Co₃MoW₂ [Pmm2], -2.4% (010) biaxial strain by GGA-PBEsol -> calculated band gap 0.00 eV
Co₃Cu₃Fe₂ [P4̄m2], uniaxial strain ∥ [110]: +1% by PET-OMat-S (machine-learned potential) -> V/N 11.5 Å3/atom
Ba₂LaO₆Ta [R3̄], uniaxial strain ∥ [11̄00]: +1.5%, transverse dimensions constant by BEEF-vdW (remark: doubtful) -> mh* (harmonic average over directions) 2.241 m_e
CoCu₂Pt₂ [P3̄m1], uniaxial strain ∥ [0001]: -1.2% by r²SCAN -> mean density of states in a window of roughly ±0.2 eV centred on EF 0.673 states/eV per atom, spin polarisation in the vicinity of the Fermi level -49.20 %, largest atomic spin magnetic moment 2.072 μ_B, strain energy 1.725 meV atom⁻¹, σ_uniaxial (tensile > 0) -3.281 GPa
ErLiS₂ [R3̄m] by HSE06 -> net spin moment 0.75 Bohr magnetons per atom
Ge₃Sn₄ [C2/m] by MACE-MPA-0 (machine-learned potential) -> E − E(P3̄m1) 20.04 meV atom⁻¹
AuCa₂ClO₂ [R3̄m], (0001) plane strained biaxially by +2%, remaining dimensions unchanged by MACE-MPA-0+D3(BJ) (machine-learned potential) -> strain energy 7.314 meV atom⁻¹, mean in-plane normal stress in the tension-positive convention 2.979 GPa
Cd₂HgS₄Sn [Cmmm] by r²SCAN -> mean density of states in a window of roughly ±0.2 eV centred on EF 0.214 states/eV per atom
IN₃ [Cmc2₁], P = 4 GPa by rev-vdW-DF2 -> electron effective mass 2.41 m_e
CHfTa₂ [Cmmm] by GGA-PBEsol -> mean density of states in a window of roughly ±0.2 eV centred on EF 0.473 states/eV per atom, average band velocity magnitude at EF 4.216 10⁵ m/s
Al₂GeLa₂Pb₃ [P3m1], uniaxial strain ∥ [112̄0]: -1.6% by SG4 -> mean density of states in a window of roughly ±0.2 eV centred on EF 0.539 states/eV per atom
GeO₆TaY [P312], -2% (0001) biaxial strain by GGA-PBEsol -> electron effective mass 0.67 m_e
MoNb₅ [P4/mmm], [001]–[110] shear strain: +1.8% by OFR2 -> mean density of states in a window of roughly ±0.2 eV centred on EF 1.178 states/eV per atom, strain energy 0.362 meV atom⁻¹, shear component of the stress tensor 0.471 GPa
BIn₃P₄ [Amm2] by r²SCAN -> V/N 21.9 Å3/atom
GeSe [P6₃/mmc], +1.2% (101̄0) biaxial strain by HISS -> calculated band gap 0.00 eV; vs observed: unstrained GeSe (Pnma): band gap = 1.08 eV (powder, optical reflectance)
Al₂Au₂GeO₆ [C2/m], cell parameters taken from Ag₂Al₂GeO₆ by optB88-vdW -> mean density of states in a window of roughly ±0.4 eV centred on EF 0.148 states/eV per atom